Calculated properties

## Dy₂FeCo₃ (R3̄m, no. 166)
r2SCAN results
atomic volume: 15 Å³ per atom

## AgZn₂GaS₄ (I4̄, no. 82)
r²SCAN+rVV10 results
atomic volume: 20 Å³ per atom

## β-TaON (P2₁/c, no. 14)
HSE06+D3 results
atomic volume: 10 Å³ per atom
experiment: volume 10.76 Å³/atom (diffraction)

## Sc₈TiN₆ (R3̄, no. 148)
r2SCAN results
atomic volume: 14 Å³ per atom

## CuMn₃Br₈ (C2/m, no. 12)
r²SCAN+U+rVV10 results
atomic volume: 26 Å³ per atom

## TlSn₃Te₄ (Cmmm, no. 65)
r²SCAN+rVV10 results
atomic volume: 32 Å³ per atom

## CsErCdTe₃ (Cmcm, no. 63)
r²SCAN+rVV10 results
atomic volume: 36 Å³ per atom
experiment: volume 36.59 Å³/atom (293 K, diffraction)

## LaTiSbO₆ (P312, no. 149)
r2SCAN results
atomic volume: 14 Å³ per atom